compound; space group; system; lab value; method; V/N [Å³ per atom]
CaCu5; P6/mmm, #191; under biaxial strain of +0.5% in the (11-20) plane; -; PET-OMat-S (machine-learned potential); 15.2
BeZnS2; R3m, #160; under biaxial strain of +1% in the (0001) plane; -; AM05; 17.1
W; -; -; volume 15.85 Å³/atom (298 K, diffraction); DFT-PBEsol; 15.7
Mg3ZnO4; Cmmm, #65; -; -; optB86b-vdW; 9.5
HfTiGe2; Amm2, #38; -; -; DFT (LDA); 16.5
SnGeSi4; Imm2, #44; under biaxial strain of -2.25% in the (001) plane; -; GFN1-xTB (tight binding); 23.4
YNi4Ge2; P42/mnm; -; -; DFT-PBE; 14.2
AuNiSe2; Amm2; -; -; LAK; 22.8